C7H3N2O6Rb (C2/c): theory against experiment

Volume: experiment: 12.74 Å³/atom (293 K, diffraction) | calculated: r²SCAN+rVV10 11.96 Å³/atom